Calculated properties

Q: What does DD-r²SCANH with spin-orbit coupling give for Na3MoO4Cl [P4/nmm, No. 129] (at the r2SCAN geometry)?
A: The calculated band-gap energy is 8.1 eV.

Task: estimate the r²SCAN+rVV10 result for GdMnO3 [Pnma].
Answer: calculated band-gap energy 0.0 eV
Measurements on it find a band gap of 1.2 eV (UV-visible absorption).

Task: estimate the B3LYP result for Cd12Ge17B8O58 [P-4, No. 81] (at the r2SCAN geometry).
Answer: calculated band-gap energy 4.1 eV
Experimentally, Cd12Ge17B8O58 (phase not stated) has a band gap of 4.27 eV (powder).

Task: estimate the r²SCANh result for cubic BAs.
Answer: calculated band-gap energy 1.8 eV
Experiment gives it a band gap of 1.82 eV (zincblende).

Task: estimate the DD-RSH-CAM with spin-orbit coupling result for BaCuTeF [P4/nmm, No. 129] (at the r2SCAN geometry).
Answer: calculated band-gap energy 2.4 eV
Experimentally, it has a band gap of 2.3 eV (P4/nmm, 298 K, bulk).

Task: estimate the mTASK result for rhombohedral CsGeBr3 (structure relaxed with r2SCAN+rVV10).
Answer: calculated band-gap energy 1.8 eV

Q: What does PBE0 give for NH4Cl [P-43m]?
A: The calculated band-gap energy is 7.1 eV.

Task: estimate the optB86b-vdW result for IrAs3 [Im-3].
Answer: calculated band-gap energy 0.1 eV

Task: estimate the r²SCAN0 result for LaSbS2Br2 [P21/c] (on the r2SCAN+rVV10 structure).
Answer: calculated band-gap energy 3.9 eV

Q: What does DD-RSH-CAM with spin-orbit coupling give for CsYTe3O8 [R-3] (on the r2SCAN structure)?
A: The calculated band-gap energy is 5.8 eV.

Task: estimate the LC-ωPBE result for LaOBr [P4/nmm, No. 129] (at the r2SCAN geometry).
Answer: calculated band-gap energy 10.4 eV
Experimentally, LaOBr (P4/nmm) has a band gap of 5.35 eV (powder, diffuse reflectance).

Q: What does r²SCAN0 give for alpha-GaF3 (at the r2SCAN geometry)?
A: The calculated band-gap energy is 9.1 eV.
Measurements on it find a band gap of 9.6 eV (rhombohedral).

Q: What does revTPSS give for K2O2 [Cmce]?
A: The calculated band-gap energy is 2.8 eV.

Task: estimate the HISS result for rock-salt YbAs (at the r2SCAN geometry).
Answer: calculated band-gap energy 0.0 eV
When it is measured, the band gap is 0 eV (a metal, no gap).

Q: What does PBEsol with ACBN0's U's give for Cs2CuNbSe4 [Fddd, No. 70] (structure relaxed with r2SCAN+rVV10)?
A: The calculated band-gap energy is 1.9 eV.

Task: estimate the HSEsol result for CsSmCdSe3 [Cmcm, No. 63] (remark: 4f levels left out).
Answer: calculated band-gap energy 3.0 eV
Measurements on it find a band gap of 2.45 eV (single crystal, (001) face).

Q: What does DD-r²SCANH with spin-orbit coupling give for KAg2SbS3 [P-1, No. 2] (at the r2SCAN geometry)?
A: The calculated band-gap energy is 3.0 eV.

Task: estimate the HSEsol result for RbAuCl4 [C2/c, No. 15].
Answer: calculated band-gap energy 3.3 eV
As measured, it has an optical gap of 2.37 eV (layered ABX4 type, monoclinic, powder absorption spectroscopy).

Q: What does HSE06+D3 give for HoPO4 [I41/amd] (remark: 4f levels left out)?
A: The calculated band-gap energy is 8.2 eV.

Task: estimate the PBE0 result for Ni3(BO3)2 kotoite.
Answer: calculated band-gap energy 5.7 eV

Q: What does an optimally tuned hybrid with spin-orbit coupling give for BiCu3S3 [P212121] (on the r2SCAN structure)?
A: The calculated band-gap energy is 1.4 eV.
Experimentally, it has an optical gap of 1.4 eV (direct forbidden Tauc fit, optical absorption).

Q: What does r²SCAN0 give for kieserite-type FeSO4·H2O?
A: The calculated band-gap energy is 5.7 eV.

Task: estimate the PBEsol-1/2 result for Li2MoO3(TeO3) [P21/c] (on the r2SCAN structure).
Answer: calculated band-gap energy 3.6 eV

Q: What does r²SCANh give for CaZnOS [P63mc, No. 186] (at the r2SCAN geometry)?
A: The calculated band-gap energy is 4.1 eV.
Experimentally, it has a band gap of 3.7 eV (experimental value quoted from Sambrook et al. 2007).

Task: estimate the HSE06+D3 result for phenacite-type Li2MoO4.
Answer: calculated band-gap energy 6.1 eV

Q: What does an optimally tuned hybrid with spin-orbit coupling give for Mg2GeSe4 [Pnma, No. 62] (at the r2SCAN geometry)?
A: The calculated band-gap energy is 2.9 eV.
Experimentally, it has a band gap of 2.02 eV (orthorhombic, single crystal).

Task: estimate the TASK result for CdCl2 [R-3m, No. 166] (structure relaxed with r2SCAN+rVV10).
Answer: calculated band-gap energy 5.6 eV
Experimentally, it has a band gap of 6.4 eV (single crystal, near-normal-incidence reflectance).

Task: estimate the optB86b-vdW result for beta-PbO2.
Answer: calculated band-gap energy 0.0 eV
Experiment gives PbO2 (P42/mnm) an optical gap of 1.7 eV (β).

Q: What does SCAN give for CsSbS2 [P21/c, No. 14]?
A: The calculated band-gap energy is 2.1 eV.

Q: What does HSE06+D3 give for Tl3AsS4 fangite?
A: The calculated band-gap energy is 2.1 eV.
As measured, Tl3AsS4 (Pnma) has a band gap of 1.8 eV.

Task: estimate the G0W0@PBE result for CsSbSe2 [P21/c, No. 14] (structure relaxed with r2SCAN+rVV10).
Answer: calculated band-gap energy 2.2 eV

Task: estimate the AM05 result for demicheleite-(I) (BiSI) (remark: it relaxed far from the starting structure).
Answer: calculated band-gap energy 1.8 eV
Measurements on it find a band gap of 1.51 eV (powder, diffuse reflectance).